DFT results

Mg3Sb2 [P-3m1] | LDA | shear modulus (Hill average) 20.60 GPa | Young's modulus (Hill average) 54.06 GPa | elastic constant C11 83.21 GPa | elastic constant C12 43.08 GPa | elastic constant C13 24.26 GPa | elastic constant C33 84.22 GPa [experiment: shear modulus 15.7 GPa (resonant ultrasound spectroscopy), Young's modulus 41 GPa (approximate value)]
Ti3Mo3Al2 [R32, no. 155] | EAM (force field) | shear modulus (Hill average) 57.34 GPa | Young's modulus (Hill average) 152.0 GPa | elastic constant C11 208.9 GPa | elastic constant C12 95.23 GPa | elastic constant C13 121.8 GPa | elastic constant C33 218.3 GPa
Li7Zn [P-6m2, no. 187] | PET-OMAD-S (machine-learned potential) | shear modulus (Hill average) 9.96 GPa | Young's modulus (Hill average) 25.08 GPa | highest zone-centre vibration of the computed cell 388.3 cm⁻¹ | energy of mixing from Li and Zn in the P63/mmc structure -27.81 meV/atom | Poisson's ratio (Hill average) 0.259 | longitudinal speed of sound in a polycrystal 4.773 km/s
YScTa2O8 [P2, no. 3] | PET-OMAD-S (machine-learned potential) | shear modulus (Hill average) 46.02 GPa | Young's modulus (Hill average) 122.9 GPa | highest zone-centre vibration of the computed cell 802.7 cm⁻¹ | energy of mixing from YTaO4 and ScTaO4 in the P2/c structure 20.37 meV/atom | Poisson's ratio (Hill average) 0.335 | longitudinal speed of sound in a polycrystal 5.085 km/s
CaCd2P2 [C2/m] | PET-OMAD-S (machine-learned potential) | shear modulus (Hill average) 34.80 GPa | Young's modulus (Hill average) 87.81 GPa | Poisson's ratio (Hill average) 0.262 | longitudinal speed of sound in a polycrystal 4.637 km/s | transverse speed of sound in a polycrystal 2.634 km/s | elastic Debye temperature 312.8 K
ScGaN2 [P3m1, no. 156], -2% biaxial strain in the (0001) plane | PBEsol | shear modulus (Hill average) 56.67 GPa | Young's modulus (Hill average) 153.3 GPa | elastic constant C11 277.9 GPa | elastic constant C12 132.2 GPa | elastic constant C13 124.9 GPa
HgZnS2 [P6_3mc, no. 186] | Stillinger-Weber (force field) | shear modulus (Hill average) 28.27 GPa | Young's modulus (Hill average) 76.52 GPa | elastic constant C11 130.3 GPa | elastic constant C12 67.47 GPa | elastic constant C13 64.00 GPa | elastic constant C33 130.2 GPa
Ba4TeS3 [Pm-3m, no. 221] | PBEsol | shear modulus (Hill average) 23.30 GPa | Young's modulus (Hill average) 58.83 GPa | highest zone-centre vibration of the computed cell 153.0 cm⁻¹ | energy of mixing from BaS and BaTe in the Fm-3m structure 74.66 meV/atom | Poisson's ratio (Hill average) 0.262 | longitudinal speed of sound in a polycrystal 3.946 km/s